Calculated properties

Compound, Space group, System, expt., Method, Remark, Largest local magnetic moment (spin contribution) [μB]
Ba2F12Ni2V, P-1, -, -, r2SCAN, -, 1.750
Li3MnNi2O6, C2/m, -, -, PBE+U, -, 3.150
Hf2NbO8V, I-4, on the lattice of AlHf2NbO8, -, r2SCAN, doubtful, 1.486
ilmenite-type MnNiO3, R-3, +1.6% biaxial strain in the (0001) plane, "unstrained MnNiO3 (R-3): ordered moment = 2.2 μB (for Mn, neutron diffraction)", PBEsol+U, -, 2.965
B8FeMn, P2/m, -, -, PBEsol, -, 0.528
CoNiBr4, -, "sheet, +1.5% biaxial strain in its plane", -, PBE, -, 2.418
Cu2Mg3O5, Immm, -, -, HSE06, -, 0.656
monoclinic Li2MnO3, -, -, "ordered moment = 2.296 μB (single crystal, for Mn, 10 K, single-crystal neutron diffraction)", LDA, -, 2.518
Ag2F6V, P-3m1, -, -, r2SCAN, -, 0.974
LiMn4O10Tl, Pm, -, -, r2SCAN, -, 3.620
CoFe2O8V2, Cmce, -, -, r2SCAN, -, 3.730
CdMnO7Ta2, Ima2, -, -, PBE+U, -, 4.660